{"compound": "Kr", "space_group": "Fm-3m", "method": "rev-vdW-DF2", "volume [Å³ per atom]": 45.6}
{"compound": "CsGaCdCl6", "space_group": "P312", "method": "DFT (r2SCAN)", "volume [Å³ per atom]": 32.1}
{"compound": "Pb2SnZnSe4", "space_group": "Pm", "method": "PET-OMat-S (machine-learned potential)", "volume [Å³ per atom]": 33.0}
{"compound": "Sc2VAsO8", "space_group": "Amm2", "system": "+0.75% biaxial strain in the (001) plane", "method": "DFT (r2SCAN)", "volume [Å³ per atom]": 13.1}
{"compound": "Sn3Si2", "space_group": "R3m", "system": "ε_[11-20] = +1.6%, uniaxial", "method": "PET-OMAD-S (machine-learned potential)", "volume [Å³ per atom]": 28.5}
{"compound": "La2NSeF", "space_group": "C2/m", "method": "DFT (r2SCAN)", "volume [Å³ per atom]": 22.0}
{"compound": "Li4CuBr5", "space_group": "R3m", "system": "-1% uniaxial strain along [11-20]", "method": "PET-MAD-S 1.6 (machine-learned potential)", "volume [Å³ per atom]": 24.2}
{"compound": "SrCaHf2O6", "space_group": "P4/mmm", "method": "DFT-PBEsol", "volume [Å³ per atom]": 13.8}
{"compound": "Ti3InN", "space_group": "Pm-3m", "system": "+2% equibiaxial strain in (001)", "method": "SOGGA", "volume [Å³ per atom]": 14.4}
{"compound": "KRhGeS4", "space_group": "Imma", "method": "DFT (r2SCAN)", "volume [Å³ per atom]": 21.2}
{"compound": "Ni5In2Sn", "space_group": "I4/mmm", "method": "DFT (r2SCAN)", "volume [Å³ per atom]": 14.0}
{"compound": "FeCo6Ga3", "space_group": "P21/m", "method": "MACE-MPA-0 (machine-learned potential)", "volume [Å³ per atom]": 11.8}
{"compound": "ZrTi2C", "space_group": "Cmmm", "method": "DFT-PBEsol", "volume [Å³ per atom]": 15.4}
{"compound": "zincblende GaN", "space_group": "F-43m", "method": "Tersoff (force field)", "volume [Å³ per atom]": 11.4, "experiment": "GaN (P63mc): volume = 11.52 Å³/atom (diffraction)"}
{"compound": "Ti4ZrC2Se", "space_group": "P-6m2", "method": "DFT-PBEsol", "volume [Å³ per atom]": 14.1}
{"compound": "1T-PdSe2", "method": "vdW-DF2", "volume [Å³ per atom]": 23.6, "experiment": "PdSe2 (Pbca): volume = 21.20 Å³/atom (diffraction)"}
{"compound": "In2Ga2ZnCuO8", "space_group": "Pm", "method": "DFT (r2SCAN)", "volume [Å³ per atom]": 11.7}
{"compound": "Zr3Ir2Cu", "space_group": "Cmmm", "system": "ε_[001] = -3%, uniaxial", "method": "DFT (r2SCAN)", "volume [Å³ per atom]": 17.6}
{"compound": "TiV3In2B2", "space_group": "P3m1", "method": "DFT (r2SCAN)", "volume [Å³ per atom]": 14.5}
{"compound": "In3Ga4BAs8", "space_group": "P3m1", "method": "DFT-PBEsol", "volume [Å³ per atom]": 23.6}
{"compound": "C7H6BrN3O4S2", "space_group": "P1", "method": "SevenNet-l3i5+D3(BJ) (machine-learned potential)", "volume [Å³ per atom]": 11.4}
{"compound": "Co6CuAg", "space_group": "Pmm2", "system": "2.5 GPa", "method": "CHGNet 0.3.0 (machine-learned potential)", "volume [Å³ per atom]": 11.8}
{"compound": "C6F8O4", "space_group": "P-1", "method": "vdW-DF3-opt2", "volume [Å³ per atom]": 11.8}
{"compound": "HgCoC4N4Se4", "space_group": "I-4", "system": "-1.6% equibiaxial strain in (001)", "method": "hybrid DFT (HSE06)", "volume [Å³ per atom]": 24.4, "experiment": "unstrained HgCoC4N4Se4 (I-4): volume = 21.00 Å³/atom (213 K, diffraction)"}
{"compound": "Co2PdNi6", "space_group": "C2/m", "method": "hybrid DFT (HSE06)", "remark": "doubtful: the cell isn't fully relaxed", "volume [Å³ per atom]": 11.9}
{"compound": "rock-salt InP", "space_group": "Fm-3m", "system": "+0.8% uniaxial strain along [110]", "method": "DFT-PBEsol", "volume [Å³ per atom]": 20.3, "experiment": "unstrained InP (F-43m): volume = 25.41 Å³/atom (diffraction)"}
{"compound": "Mn3Cr5Fe3Si5", "space_group": "R3m", "system": "-1.5% biaxial strain in the (0001) plane", "method": "DFT (r2SCAN)", "remark": "doubtful", "volume [Å³ per atom]": 11.6}
{"compound": "SnSe", "space_group": "P63/mmc", "method": "DFT (LDA)", "volume [Å³ per atom]": 25.7, "experiment": "SnSe (Fm-3m): volume = 27.27 Å³/atom (diffraction)"}
{"compound": "Mg2CdI6", "space_group": "C2/m", "system": "4 GPa", "method": "r²SCAN+D3(BJ)", "volume [Å³ per atom]": 30.4}
{"compound": "BaMn2Ge2", "space_group": "I4/mmm", "system": "+1% biaxial strain in the (001) plane", "method": "DFT-PBEsol", "volume [Å³ per atom]": 20.3}
{"compound": "Cr3C2", "space_group": "Cmcm", "system": "+3% equibiaxial strain in (001)", "method": "hybrid DFT (HSE06)", "volume [Å³ per atom]": 8.9, "experiment": "unstrained Cr3C2 (Pnma): volume = 9.02 Å³/atom (diffraction)"}
{"compound": "Ta3Ru3Pd2", "space_group": "Pmmm", "system": "-2.25% equibiaxial strain in (100)", "method": "DFT (r2SCAN)", "volume [Å³ per atom]": 15.0}